{"compound": "ZnAg2SiSSe3", "space_group": "Cm", "system": "-2.4% (100) biaxial strain, out-of-plane dimension fixed", "method": "HSE", "computed direct gap E_g,dir [eV]": 1.820, "energy difference ΔE with respect to the unstrained lattice [meV per atom]": 11.71, "average of the two in-plane principal stresses (tension taken as positive) [GPa]": -3.455}
{"compound": "Al3InPAs3", "space_group": "Pmm2", "system": "uniaxial strain ε = -3% along [010]", "method": "GGA-PBEsol", "energy difference ΔE with respect to the unstrained lattice [meV per atom]": 6.912, "σ (uniaxial, tension positive) [GPa]": -3.189}
{"compound": "LuLaS2", "space_group": "P4/mmm", "method": "SOGGA11", "electronic density of states near the Fermi level (within about 0.2 eV) [states/eV per atom]": 0.492, "mean magnitude of the group velocity on the Fermi surface [10⁵ m/s]": 7.400}
{"compound": "InAuCa2", "space_group": "P4/mmm", "method": "GGA-PBEsol", "B_0 [GPa]": 46}
{"compound": "Zr2AuB2", "space_group": "Cmmm", "system": "on the lattice of Ti2AuB2", "method": "GGA-PBEsol", "bulk resistivity at room temperature [μΩ cm]": 14.0}
{"compound": "InTa3", "space_group": "Cmmm", "method": "r²SCAN", "mass density [g/cm³]": 14.51, "average nearest-neighbor distance [Å]": 2.849, "unit-cell edge length a [Å]": 3.426, "unit cell dimension b [Å]": 4.699, "cell length c [Å]": 9.353, "average Ta-site bond length (14 nearest neighbors) [Å]": 3.083}
{"compound": "LiAuC2", "space_group": "P-6m2", "method": "GGA-PBEsol", "remark": "without LO-TO splitting", "maximum zone-center phonon frequency (no LO-TO splitting) [cm-1]": 2003, "experimental value": "highest zone-centre phonon = 1998 cm⁻¹ (Raman)"}
{"compound": "Nb4Ta2C3", "space_group": "P3m1", "method": "GGA-PBEsol", "enthalpy of formation [eV per atom]": -0.59}
{"compound": "Ba2Zn2SiAl", "space_group": "P-6m2", "method": "GGA-PBEsol", "enthalpy of formation [eV per atom]": -0.26}
{"compound": "CuV3", "space_group": "Cmmm", "method": "GGA-PBEsol", "atomic volume [Å^3/atom]": 12.5}
{"compound": "RbPN2", "space_group": "Fd-3m", "method": "r²SCAN", "electron effective mass m* [m₀]": 0.43}
{"compound": "AlIn2P3", "space_group": "P6322", "method": "vdW-DF3-opt2", "atomic volume [Å^3/atom]": 19.7}
{"compound": "Sn3ZrS7Se", "space_group": "P3m1", "method": "r2SCAN+D3(BJ)", "enthalpy of formation [eV per atom]": -0.89}
{"compound": "AlW2C", "space_group": "P6_3/mmc", "method": "r²SCAN", "lowest zone-centre optic mode frequency (negative when imaginary) [cm-1]": 55.51}
{"compound": "AuNaK2O", "space_group": "P4/mmm", "method": "HSE", "enthalpy of formation [eV per atom]": -0.74}
{"compound": "B3 beryllium selenide", "system": "biaxially strained by -0.5% in the (001) plane", "method": "GGA-PBEsol", "ε(0)": 7.7}
{"compound": "Nb3CON", "space_group": "Imm2", "method": "MACE-MPA-0 (machine-learned potential)", "remark": "doubtful: it relaxed to a cell whose proportions differ from the given one's by over 8%", "atomic volume [Å^3/atom]": 11.7}
{"compound": "GaMo2C", "space_group": "C2/m", "method": "GGA-PBEsol", "remark": "doubtful: it relaxed to a cell whose proportions differ from the given one's by over 8%", "electronic density of states near the Fermi level (within about 0.2 eV) [states/eV per atom]": 0.902, "mean magnitude of the group velocity on the Fermi surface [10⁵ m/s]": 3.496}
{"compound": "RhHfLiGe", "space_group": "F-43m", "method": "MS2", "atomic volume [Å^3/atom]": 14.7}
{"compound": "NiCN2 (nickel carbodiimide)", "space_group": "Cmcm", "method": "HSE", "computed E_g [eV]": 3.44}
{"compound": "SnYN2", "space_group": "R-3m", "method": "r2SCAN+D3(BJ)-ATM", "electronic density of states near the Fermi level (within about 0.2 eV) [states/eV per atom]": 0.751, "mean magnitude of the group velocity on the Fermi surface [10⁵ m/s]": 2.778}
{"compound": "InSiS3", "space_group": "C2/m", "method": "PET-MAD-S 1.6+D3(BJ) (machine-learned potential)", "atomic volume [Å^3/atom]": 21.6}
{"compound": "LaZn2Si2", "space_group": "P4/mmm", "method": "r²SCAN", "bulk resistivity at room temperature [μΩ cm]": 16.9}
{"compound": "HgSbS3", "space_group": "Cmc2_1", "method": "r2SCAN+D3(BJ)", "lowest zone-centre optic mode frequency (negative when imaginary) [cm-1]": -87.60}
{"compound": "Pt5La", "space_group": "Cmmm", "method": "r²SCAN", "electronic density of states near the Fermi level (within about 0.4 eV) [states/eV per atom]": 0.636}
{"compound": "Ga6InN4Sb3", "space_group": "Cm", "method": "r²SCAN", "lowest zone-centre optic mode frequency (negative when imaginary) [cm-1]": 37.19}
{"compound": "Ag2Cs2Si3C", "space_group": "Pmm2", "method": "GGA-PBEsol", "electron effective mass m* [m₀]": 0.37}
{"compound": "Bi2BaO4", "space_group": "Cmcm", "method": "HSE12s", "atomic volume [Å^3/atom]": 17.1}
{"compound": "In2N", "space_group": "P6_3mc", "system": "in the unit cell of Sc2N", "method": "LDA", "electronic density of states near the Fermi level (within about 0.2 eV) [states/eV per atom]": 0.219}
{"compound": "Zn4CdS4Se", "space_group": "R3m", "method": "GGA-PBEsol", "remark": "without LO-TO splitting", "maximum zone-center phonon frequency (no LO-TO splitting) [cm-1]": 332}
{"compound": "Ru2MoNb3", "space_group": "Cmmm", "system": "biaxially strained by +1.5% in the (001) plane", "method": "r²SCAN", "atomic volume [Å^3/atom]": 16.3}
{"compound": "ZnSnO3 (zinc metastannate)", "space_group": "Amm2", "method": "r²SCAN", "electron effective mass m* [m₀]": 0.26}